{"compound": "NiAs-type NbS", "space_group": "P63/mmc", "method": "r²SCAN", "volume [Å³ per atom]": 15.6, "experimental value": "volume 15.42 Å³/atom (diffraction)"}